crystal	space group	case	theory	volume per atom [Å³ per atom]	experimental value
Be4TeO7	F-43m	-1.5% biaxial strain in the (111) plane	PET-OMAD-S (machine-learned potential)	9	unstrained Be4TeO7 (F-43m): volume = 9.06 Å³/atom (diffraction)
orthorhombic GeS	Pnma	-	rVV10	22	volume = 20.48 Å³/atom (diffraction)
rhombohedral Hf2W2C3	R-3m	+0.5% uniaxial strain along [0001]	PET-OMat-S (machine-learned potential)	13	-
rhombohedral CoNiSi4	R-3m	-1% biaxial strain in the (10-10) plane	PBEsol	13	-